Calculated properties

When TlI [Fm-3m] is calculated with r²SCAN+rVV10, the theoretical E<sub>g</sub> (direct) is 2.26 eV. In experiments on TlI (Cmcm), the band gap is 2.87 eV (single crystal, 2 K, polarised reflectance).

We ran HSE06 on USrON<sub>2</sub> [Imma] and found that its theoretical E<sub>g</sub> (direct) is 1.97 eV.

When TaCaN<sub>2</sub> [Pmmn] is calculated with r2SCAN, the crystal density is 8.59 g/cc, the E<sub>compound</sub> − E<sub>competing</sub> phases is 99 meV per atom, the cohesive energy E<sub>c</sub> is 6.25 eV/atom and the DOS at the Fermi level is 0.35 per eV per atom.

We ran r2SCAN on Ti<sub>4</sub>C<sub>3</sub>O [Pm-3m] and found that its V/N is 10 Å3/atom.

When PbI<sub>2</sub> [Pnma] is calculated with r²SCAN, of the electrons alone, the double refraction is 0.237 and the optical index n is 2.618. Experimentally, PbI2 (P-3m1) has a refractive index of 2.7.

When WSr<sub>3</sub>P<sub>4</sub> [I-43m] is calculated with PBE, the electron effective mass in the lightest direction is 0.21 m₀, the electron effective mass in the heaviest direction is 0.21 m₀, the conduction-band density of states effective mass is 0.44 m₀, the vertical energy gap from the conduction band edge to the next band up is 0.00 eV, the smallest vertical gap to the next band up among states near the conduction band edge is 0.00 eV and the effective hole mass m<sub>h</sub>* along the direction of smallest mass is 0.48 m₀.

We ran r2SCAN on Pb<sub>2</sub>K<sub>2</sub>O<sub>3</sub> [I2<sub>1</sub>3] (remark: without LO-TO splitting) and found that its top zone-centre optical mode is 570 cm⁻¹.

We ran r²SCAN, of the electrons alone, at long wavelengths on Li2TaSbO6 [R3] and found that its optical index n is 2.054 and its double refraction is 0.043.